1. Ti2VN3 in Immm: DFT (r2SCAN) magnetization M 0.00 μB/atom
2. pyrochlore Pb₂Re₂O₇: DFT (r2SCAN) density 10.22 g/cm^3, decomposition energy (negative if stable) 89 meV per atom, E_coh 5.13 eV/atom, density of states at the Fermi energy 0.16 per eV per atom
3. hexagonal PbBe₄HfO₇ in P6₃mc, #186: DFT (r2SCAN) density 7.24 g/cm^3, decomposition energy (negative if stable) 31 meV per atom, E_coh 6.28 eV/atom
4. Mg12CdZn2TcTe16 in I-42m: r2SCAN+rVV10 G 13 GPa, Young's modulus 36 GPa
5. CaLuAlO4 in Pnma: hybrid DFT (HSE06) theoretical min. direct gap 5.68 eV, density 5.26 g/cm^3, decomposition energy (negative if stable) 20 meV per atom
6. Pb4Bi5Te5 in Imm2: r2SCAN+rVV10 G 15 GPa, Young's modulus 40 GPa
7. monoclinic OsSiS in P2₁/c, #14: r2SCAN+rVV10 magnetization M 0.00 μB/atom
8. triclinic Ag₁₅Cd₈SnGe₈BSe₃₁ in P1, #1: HSEsol magnetization M 0.00 μB/atom
9. monoclinic Sn₉Sb₆OSe₂ (101̄) in Cm, #8: DFT (r2SCAN) (remark: perhaps lowered by a distortion) surface energy σ 0.37 J m⁻²
10. monoclinic Cu₂SiSe₃ in Cc, #9, interstitial H (Hᵢ): the study of a defect (r2SCAN, against HSE06's band edges) E_form (mid-gap Fermi level, growth conditions favoring the defect) 1.43 eV
11. triclinic Ca₄Ni₃O₈(O₂)₂ in P1̄, #2: r2SCAN+U+rVV10 E_f -1.74 eV/atom
12. W6GaSi in Pmma: DFT (r2SCAN) atomic volume 15.2 A^3/atom
13. MgZn4S5 in I-4m2: DFT (r2SCAN) atomic volume 20.2 A^3/atom
14. hexagonal Ti₄In₂GaC₂ in P6₃/mmc, #194: DFT (r2SCAN) magnetization M 0.00 μB/atom
15. monoclinic AlBO₃ in C2/c, #15: r2SCAN+rVV10 atomic volume 7.5 A^3/atom [expt.: AlBO3 (R-3c): volume 7.91 Å³/atom (diffraction)]
16. NiCu2Sn3 in P63/mmc: DFT-LDA magnetization M 0.00 μB/atom
17. orthorhombic CsGa₂RuO₆ in Cmcm, #63: r2SCAN+rVV10 E_f -1.73 eV/atom
18. Ba4Sr4Y4Al3SiO17N2F in Cm, gap: HSE06, wavelength: 589, thickness: 500: r2SCAN with independent particles and HSE06's gap, at 589 nm index of refraction at λ = 589 nm (if hν is below the direct bandgap) 1.97, double refraction at 589 nm (if that is longer than the direct-gap wavelength) 0.020
19. ordered spinel Li₂MgMn₃O₈: DFT (r2SCAN) density 4.04 g/cm^3, decomposition energy (negative if stable) -25 meV per atom, E_coh 4.97 eV/atom
20. rhombohedral Y₂AlCr₂F₁₅ in R3̄, #148: DFT (r2SCAN) bulk modulus B_0 19 GPa
21. Cu3TiO4 in P2/m: r2SCAN+U density 5.45 g/cm^3, decomposition energy (negative if stable) 40 meV per atom
22. cubic BeWO₄ in F4̄3m, #216: HSEsol theoretical band gap E_g 6.43 eV
23. triclinic Mg₂CrWO₆ in P1, #1: r2SCAN+U density 6.10 g/cm^3, decomposition energy (negative if stable) 82 meV per atom
24. tetragonal LiH₄F₅ in I4/m, #87: r2SCAN+rVV10 bulk modulus B_0 27 GPa